Within DFT-PBEsol, MnNiF4 (space group Cmmm) is found to have a volume of 11.8 Å³/atom.

Within DFT-PBE, Ba2FeSnO6 (space group P4/mmm) is found to have a largest spin moment on one atom of 3.135 μB.

MoAl5 (space group P6322) (+2% uniaxial strain along [0001], other dimensions held) was studied in DFT-r2SCAN, where its density of states within about 0.4 eV of the Fermi level equals 0.189 states/eV per atom, its energy relative to the unstrained cell equals 5.450 meV/atom and its uniaxial stress, positive in tension equals 5.610 GPa.

Within DFT (LDA), HfWV2Si4 (space group Pm) is found to have a volume of 14.0 Å³/atom.

WIn2B2 (space group Imm2) was studied in MACE-MPA-0 (machine-learned potential), where its lowest optical phonon at the zone centre (negative if imaginary) equals 57.92 cm⁻¹.

Sr2Ca2As2O (space group Cmm2) (ε_biax = -2% in the (100) plane) was studied in DFT-r2SCAN, where its theoretical band gap equals 1.46 eV.

Within PET-MAD-S 1.6 (machine-learned potential), ordered Ba0.5Sr0.5FI (space group R-3m) is found to have a volume of 32.0 Å³/atom.

Within DFT-PBEsol, ordered Ca0.5Sr0.5NbO3 (space group P4/mmm) is found to have a lowest optical phonon at the zone centre (negative if imaginary) of -80.16 cm⁻¹.

rock-salt RbCl (space group Fm-3m) was studied in DFT (LDA) (remark: without LO-TO splitting), where its highest zone-center phonon frequency equals 132 cm-1. As measured, RbCl (Fm-3m) has a highest zone-centre phonon of 118 cm⁻¹ (film, far-infrared transmission).

NaTa3O8 (space group Pmmn) was studied in DFT-PBEsol (remark: doubtful), where its hole mass (harmonic mean over directions) equals 2.551 m_e.

Within DFT-PBEsol, KLaZr2Se6 (space group P4/mmm) (under an applied pressure of 4.5 GPa) is found to have a volume of 25.9 Å³/atom.

Pb2SnS3 (space group P-3m1) was studied in DFT-PBE, where its bulk modulus equals 53 GPa.